r2SCAN+rVV10 gives PbBiTe3 (P2_1/m, #11) an atomic volume of 34.5 Å³ per atom.
GGA-PBEsol predicts that C14 TiCr2 (P6_3/mmc, #194) (-0.75% (10-10) biaxial strain) has an atomic volume of 12.9 Å³ per atom. When unstrained TiCr2 (P63/mmc) is measured, the volume is 14.05 Å³/atom (diffraction).
r²SCAN gives Cd3PbSe2Te2 (Fmm2, #42) an atomic volume of 34.2 Å³ per atom.
MACE-MPA-0 (machine-learned potential) gives MoFe2B4 (Immm) (+1% biaxial strain in the (001) plane) an atomic volume of 8.3 Å³ per atom. Experiment gives unstrained MoFe2B4 (Immm) a volume of 8.47 Å³/atom (diffraction).